RbAg$_{2}$SbS$_{4}$ (#154) by MS2 → cell parameter a 6.660 Å, c-axis lattice parameter 16.765 Å [lab value: a = 6.63, c = 16.7 Å (crystal structure determination)]
vacancy-ordered double perovskite Rb2TeBr6 (Fm-3m) by PBE0 → formation energy from the elements -1.1 eV atom⁻¹
alpha-niobium hemicarbide (#62) by LAK → cell parameter a 11.061 Å, unit cell dimension b 3.121 Å, c-axis lattice parameter 5.024 Å
Pb$_{3}$(B$_{3}$O$_{7}$)(NO$_{3}$) (#62) by PBEsol → V/N 14 Å3/atom [lab value: volume = 13.46 Å³/atom (293 K, diffraction)]
B27-titanium monoboride by HSE06 → cell parameter a 6.083 Å, unit cell dimension b 3.035 Å, c-axis lattice parameter 4.528 Å [lab value: a = 6.14, b = 3.06, c = 4.57 Å (polycrystal, Debye-Scherrer X-ray powder diffraction, on the paper's own axes)]
MnPS$_{3}$ (manganese thiophosphate) (#12) by r2SCAN0 → formation energy from the elements -0.8 eV atom⁻¹
ScCu$_{2}$ (#139) by BEEF-vdW → cell parameter a 3.332 Å, c-axis lattice parameter 8.411 Å
cassiterite (tin(IV) oxide) by HSE06+D3 (remark: the highest polar mode's) → ω$_{TO}$(Γ) 621 cm-1
rock-salt NaBr (Fm-3m), on the r2SCAN+rVV10 structure by AFQMC → energy of cohesion 3.10 eV atom⁻¹ [lab value: cohesive energy = 3.05 eV per atom (from formation heats)]
forsterite (dimagnesium silicate) by B3LYP → cell parameter a 10.273 Å, unit cell dimension b 6.010 Å, c-axis lattice parameter 4.774 Å [lab value: a = 10.194 Å (single crystal, 296 K, back-reflection Weissenberg X-ray, on the paper's own axes)]
Re$_{2}$P (#62) by HSEsol → formation energy from the elements -0.4 eV atom⁻¹
corundum-type divanadium trioxide (#167) by optB88-vdW → V spin moment 1.14 μ_B [lab value: ordered moment = 1.2 μB (for V)]
InI (indium monoiodide) (#63), lattice parameters and atomic positions from r2SCAN+rVV10 by QSGW → computed direct band gap 2.36 eV
HgIn$_{2}$Te$_{4}$ (#121) by BEEF-vdW → isotropic modulus of rigidity 11.8 GPa, isotropic Young's modulus 30.0 GPa, isotropic Poisson ratio ν 0.268, c$_{11}$ 32.7 GPa, c$_{12}$ 20.9 GPa, c$_{13}$ 14.8 GPa [lab value: C11 = 43.1 GPa (defect stannite, single crystal, 77 K, ultrasonic), C12 = 25.4 GPa (defect stannite, single crystal, 77 K or room temperature, ultrasonic pulse superposition), C13 = 21.8 GPa (defect stannite, single crystal, ultrasonic pulse superposition)]
211 MAX phase Nb$_{2}$AlC by AM05 → isotropic modulus of rigidity 124 GPa, isotropic Young's modulus 305 GPa, isotropic Poisson ratio ν 0.229, c$_{11}$ 337 GPa, c$_{12}$ 99.3 GPa, c$_{13}$ 125 GPa [lab value: shear modulus = 117 GPa (polycrystal, ultrasonic speeds of sound), Young's modulus = 286 GPa (polycrystal, ultrasonic speeds of sound), Poisson's ratio = 0.21 (polycrystal, ultrasonic speeds of sound)]
spinel mercury chromium selenide by LDA → total magnetic moment per atom 0.9 Bohr magnetons per atom [lab value: net moment = 0.857 μB/atom (give or take 0.1, at 2 K, by magnetometry, on a single crystal)]
Cs$_{2}$Hg$_{3}$I$_{8}$ (#8), lattice parameters and atomic positions from r2SCAN+rVV10 by an optimally tuned hybrid with spin-orbit coupling → computed band gap 3.5 eV
C14 NbMn$_{2}$ by r2SCAN → Nb spin moment 0.01 μ_B, Mn spin moment 2.98 μ_B
BaSn$_{2}$S$_{5}$ (#56) by r2SCAN → computed direct band gap 2.07 eV
filled skutterudite CeRu4Sb12 by rVV10 → c$_{33}$ 180 GPa, c$_{44}$ 42.3 GPa, c$_{66}$ 42.3 GPa
Ag$_{2}$Nb(S$_{2}$)(P$_{2}$S$_{6}$) (#62), structure relaxed at the r²SCAN level by HISS → computed direct band gap 3.12 eV
YAH (yttrium monoaluminate), structure relaxed at the r²SCAN level by G0W0@HSE06 → computed band gap 6.6 eV
KSbSe2 (P-1), on the r2SCAN+rVV10 structure by G0W0@r2SCAN → computed band gap 2.5 eV
Rb$_{2}$CuCl$_{4}$ (rubidium tetrachlorocuprate(II)) (#64) by r2SCAN+rVV10 → cell parameter a 15.575 Å, unit cell dimension b 7.033 Å, c-axis lattice parameter 7.034 Å [lab value: a = 15.54 Å (295 K, neutron powder diffraction, on the paper's own axes)]
alpha-SnS (Pnma) by PBE0 → electronic contribution to the dielectric constant 10.5 [lab value: electronic permittivity = 14 (single crystal, along c, 300 K, oscillator fit to polarised far-infrared reflectivity)]
WOCl$_{4}$ (tungsten tetrachloride oxide) (#79) by HSEsol → highest Γ phonon frequency (with NAC) 958 cm-1
Cr$_{3}$B$_{4}$ (#71) by r2SCAN+rVV10 → formation energy from the elements -0.4 eV atom⁻¹ [lab value: formation enthalpy = -281.2 kJ/mol (orthorhombic, 298 K)]
Ba2SmInTe5 (Cmc21), on the r2SCAN+rVV10 structure by B3LYP (remark: 4f levels left out) → computed direct band gap 1.68 eV
Bi$_{2}$I$_{4}$O$_{13}$ (#19) by PBE → computed direct band gap 3.18 eV
GaF$_{3}$ (gallium(III) fluoride) (#167) by B3LYP → cell parameter a 5.149 Å, c-axis lattice parameter 13.142 Å [lab value: a = 5, c = 12.97 Å (VF3 type)]
chalcopyrite copper aluminum selenide (#122) by r2SCANh → computed band gap 2.2 eV [lab value: band gap = 2.65 eV (chalcopyrite, 110 K, direct)]
Na$_{2}$ZnGe$_{2}$S$_{6}$ (#9) by LDA → formation energy from the elements -0.7 eV atom⁻¹